NaScSe₂ (#156), in the CuScSe₂ lattice by PBEsol -> calculated bandgap 1.63 eV
ZrV2Ti3Ge2Si (Amm2) by MACE-MPA-0 (machine-learned potential) -> mean atomic volume 16.1 Å3/atom
Ta₂Ge₃ (#12) by optB88-vdW -> DOS within ~0.2 eV of EF 0.300 states/eV per atom
CuAlF₄ (#215), at p = 4 GPa by PBEsol -> calculated minimum direct band gap 0.572 eV
YCo₂P₂ (#139) by PBEsol+DMFT -> maximum dynamically screened moment of a d shell in the paramagnetic state 0.335 Bohr magnetons, max. d-shell μ_inst 1.374 Bohr magnetons, effective mass enhancement 1.603
PbGe₂Si₅ (#25), +1.2% [001] uniaxial strain by GFN1-xTB (tight binding) -> mean atomic volume 24.9 Å3/atom
Hf₂W₂N₃ (#44), -3% isotropic strain within the (010) plane by mBEEF -> DOS within ~0.2 eV of EF 0.436 states/eV per atom
Ni₂CuSe₆ (#12) by r²SCAN (remark: doubtful: it relaxed to a cell whose proportions differ from the given one's by over 8%) -> lowest q = 0 optical phonon frequency ν_opt (minus sign if imaginary) 50.10 cm-1
dititanium carbide (Ti₂C) (#164), in the Zr₂C lattice by PBEsol -> DOS within ~0.2 eV of EF 1.051 states/eV per atom, mean magnitude of the group velocity on the Fermi surface 2.020 10⁵ m/s
GeSi5 (P-3m1), +2% uniaxial strain along [0001], other dimensions held by GLLB-SC -> me* 0.28 mₑ
Pt₄Ni₅ (#139), (001) plane strained biaxially by +1.6%, remaining dimensions unchanged by PBEsol -> magnetic moment 0.52 Bohr magnetons per atom
Ru₇Sn₃ (#12) by r2SCAN+SOC (remark: doubtful: it includes the strain energy of another functional's geometry) -> E_form 0.19 eV per atom
Ba₂SrIrSe₆ (#225) by PBEsol (remark: doubtful: a missing or small moment may come from starting with too little spin, or none) -> calculated bandgap 0.00 eV
ZnNbF₆ (#225), (001) plane strained biaxially by -1.5%, remaining dimensions unchanged by vdW-DF-C09 -> total energy per atom referenced to zero strain 6.461 meV atom⁻¹, average in-plane stress (σxx + σyy)/2 (tensile > 0) -4.530 GPa
TiMn₂Fe₅ (#139), +3% isotropic strain within the (001) plane by PBEsol+DMFT -> maximum dynamically screened moment of a d shell in the paramagnetic state 3.055 Bohr magnetons, max. d-shell μ_inst 3.372 Bohr magnetons
γ-nickel orthosilicate, at p = 20 GPa by revM06 -> highest spin magnetic moment among all atomic sites 1.732 Bohr magnetons; vs experiment: Ni2SiO4 (Pnma) at ambient pressure: ordered moment = 2.08 μB (for Ni, 2 K, neutron powder diffraction)
CrIrPd6 (P4/mmm) by r²SCAN (remark: doubtful) -> DOS within ~0.2 eV of EF 1.056 states/eV per atom, spin polarization near the Fermi level 45.59 %, shear modulus (VRH average) 72.09 GPa, VRH-averaged elastic modulus E 191.9 GPa, elastic stiffness constant C11 319.6 GPa, elastic stiffness constant C12 94.70 GPa
LaMn₂Al₅ (#139) by PET-OMat-S (machine-learned potential) -> highest phonon frequency at q = 0 for the cell used in the calculation 301.9 cm-1
SrCuSF (#129) by MS2 -> strong optical absorption onset E_onset at 10 μm⁻¹ 3.151 eV, reflectivity at 589 nm 19.30 %, RI at 589 nm 2.565, imaginary refractive index (589 nm) 0.065, RI at 193 nm 2.222, imaginary refractive index (193 nm) 0.693
Hf₆MoSi (#200) by PBEsol (remark: without LO-TO splitting) -> maximum zone-center phonon frequency (no LO-TO splitting) 210 cm-1
YSc2ZnN (P4/mmm) by MACE-MPA-0 (machine-learned potential) -> mean atomic volume 18.5 Å3/atom
1T-vanadium ditelluride (#164), -3% isotropic strain within the (0001) plane by rev-vdW-DF2 -> magnetic moment 0.20 Bohr magnetons per atom
Pb₄SnSTe₄ (#107) by r²SCAN -> me* 0.50 mₑ
SbTl₃ (#221) by PBEsol+U -> mean atomic volume 28.6 Å3/atom